Simulation summary

compound  symmetry  case  functional  remark  result  measured
Ti₂ZrN₃  I4/mmm  -  PBE  -  mean density of states in a window of roughly ±0.2 eV centred on EF 0.391 states/eV per atom  -
ordered MgSn₀.₅Ge₀.₅O₃  R3  [11̄00] axis strained uniaxially by +0.8%  PBEsol  doubtful  harmonic average of the effective mass of holes over crystal directions 1.868 mₑ  -
Au2InGaO4  C2/m  -3% uniaxial strain along [001], other dimensions held  PBEsol  -  mean density of states in a window of roughly ±0.2 eV centred on EF 0.114 states/eV per atom; strain-induced change in total energy 8.586 meV atom⁻¹; σ (uniaxial, tension positive) -6.731 GPa  -
Sc₄YN₅  C2/m  (001)-plane biaxial strain: -2%  LDA  -  volume 11 Å³ per atom  -
MgSn5O6  Pm  at 5 GPa  HSE06@PBE  -  calculated minimum direct band gap 1.527 eV  -
Ni₃Au₃Fe₂  Pmmm  keeping the Fe₂Pt₃Ni₃ lattice  PBEsol  -  nearest-neighbor distance averaged over all atoms 2.562 Å; mean Au-site bond distance (CN = 12) 2.626 Å  -
ScBN₂  P3m1  -  optB88-vdW  -  harmonic average of the effective mass of holes over crystal directions 1.125 mₑ  -
CaBaOS  Cmcm  -  r2SCAN  -  formation energy from the elements -2.5 eV atom⁻¹  -
ZnO  P4₂/mnm  (001)-plane biaxial strain: +0.5%  PW91  -  volume 13 Å³ per atom  unstrained ZnO (P63mc): volume = 11.90 Å³/atom (293 K, diffraction)
As₂SeTe₂  R3̄m  -  PBE+D4  -  volume 26 Å³ per atom  -
Mg4H7F  Amm2  -1.5% uniaxial strain along [010]  PBEsol  -  calculated band gap Eg 3.7 eV  -
orthorhombic MgSiN2  Pna21  +1% uniaxial strain along [100]  PBEsol  -  lattice parameter a 5.329 Å; unit-cell edge length b 6.441 Å; lattice constant c 4.990 Å; mass per unit volume 3.118 g/cm³; nearest-neighbor distance averaged over all atoms 1.829 Å; shortest N–neighbor distance in the first coordination shell 1.738 Å  MgSiN2 (Pna21): a = 5.282, b = 6.459, c = 4.986 Å (293 K, powder XRD, on the paper's own axes); unstrained MgSiN2 (Pna21): density = 3140 kg/m³ (ceramic, 300 K)